1. cubic MgO (Fm-3m), under biaxial strain of +1.2% in the (110) plane: hybrid DFT (HSE06) calculated smallest direct gap 6.328 eV; vs experimental value: unstrained MgO (Fm-3m): band gap = 7.8 eV (direct)
2. PbO (Fm-3m): HISS+SOC calculated smallest direct gap 0.158 eV; vs experimental value: PbO (P4/nmm): smallest direct gap = 2.84 eV (300 K, optical absorption)
3. zincblende SiGe, under biaxial strain of +2% in the (110) plane: GFN1-xTB (tight binding) calculated smallest direct gap 1.705 eV
4. tetragonal Ga2BP3 (I-4m2): HSE12 calculated smallest direct gap 1.728 eV